Calculated properties

CoTa2 (I4/mcm) by r2SCAN -> rigidity modulus 82 GPa, Young's modulus (Y) 221 GPa
HgNa2Se2 (I4/mmm) by r2SCAN -> E_form -0.88 eV per atom
BaGdCuO2(BO3) (P4bm) by r2SCAN -> E_form -2.72 eV per atom
Pd2SrGe2 (I4/mmm) by r2SCAN -> theoretical density 7.44 g cm⁻³, E_hull (compound itself excluded from the hull) -30 meV/atom, cohesive energy per atom 4.28 eV per atom, DOS(EF) 0.53 per eV per atom
C15 Os2La by revTPSS -> E_form 0.06 eV per atom
Rb2S (Pnma) by r2SCAN -> volume per atom 35.2 A^3/atom [measured: Rb2S (Fm-3m): volume 37.31 Å³/atom (diffraction)]
ZnFeMn6N2 (P4/mmm) by r2SCAN (remark: the magnetic order is undecided) -> net spin moment 0.00 Bohr magnetons per atom
AlMg2 (P63/mmc) by the RPA on the bulk modulus (on r²SCAN's orbitals) -> bulk modulus K calculated within the RPA 48.5 GPa
VNb2GaO8 (P21212) by r2SCAN -> largest site-resolved magnetic moment 1.43 μB, Js 0.00 T, ferromagnetic stabilization energy relative to the lowest competing magnetic order -3 meV per magnetic atom
CsBeAsO4 (Pna21), (100) surface by r2SCAN -> surface energy per unit area 0.44 J/m2
SiAsS (Pnna) by G0W0@r²SCAN (with r²SCAN's spin-orbit coupling added) -> theoretical minimum direct band gap (G0W0+SOC) 3.55 eV, theoretical minimum direct gap minus fundamental gap from G0W0 with spin-orbit coupling 0.21 eV
RuZnO4 (P2/c), (010) face by r2SCAN -> vacuum work function 6.47 eV
AlFe3Sc2 (P63/mmc) by r2SCAN -> largest site-resolved magnetic moment 2.42 μB, Js 0.00 T, unsigned degree of spin polarisation at EF 0.00 %, ferromagnetic stabilization energy relative to the lowest competing magnetic order -22 meV per magnetic atom
CrBaN2 (Cmce) by r2SCAN -> volume per atom 16.2 A^3/atom
AlGeS (Cmcm) by AFQMC on cohesion (with the RPA's size correction) -> AFQMC cohesive energy 4.14 eV per atom, relative correlation contribution to the cohesive energy 36.9 %
RuHf6Sb2 (P-62m), (10-10) face by r2SCAN -> vacuum work function 3.93 eV
V2HfO6 (Pbcn), bands: r2scan by constrained RPA (on r²SCAN's bands without spin) -> cRPA Hubbard U for the frontier d bands 3.3 eV, cRPA Hund's coupling J for the frontier d bands 0.41 eV, cRPA U/W ratio of the frontier d bands 2.05, energy needed to transfer an electron from one ion to another, normalized by its orbitals' broadening from hopping 1.64
Al5Co4Fe (P4/mmm) by r2SCAN -> theoretical density 6.15 g cm⁻³, cohesive energy per atom 4.62 eV per atom
RhMoP (Pnma), (111) face by r2SCAN -> vacuum work function 4.53 eV
V2NbO6 (P42/mnm) by r2SCAN (remark: not an altermagnet) -> transport spin polarization for the optimal current direction 0.00 %, largest altermagnetic band splitting 0.00 eV, average altermagnetic (AM) splitting of opposite-spin bands 0.000 eV
KMgBi (P4/nmm) by r2SCAN -> reaction energy for release of solid Mg 0.91 eV per Mg atom, relative mass loss Δm/m0 for the first Mg removal step 8.9 %
RhCa (Cmcm), (100) face by r2SCAN -> surface energy per unit area 0.74 J/m2
Rb2SiAs2 (Ibam) by G0W0@HSE06 with spin-orbit coupling -> E_inv (G0W0, negative for inverted bands) 3.06 eV, energy margin of the topological classification (G0W0) 3.06 eV
Li3SrPd (I4mm) by r2SCAN -> theoretical density 3.03 g cm⁻³, E_hull (compound itself excluded from the hull) 32 meV/atom, cohesive energy per atom 2.35 eV per atom, DOS(EF) 0.39 per eV per atom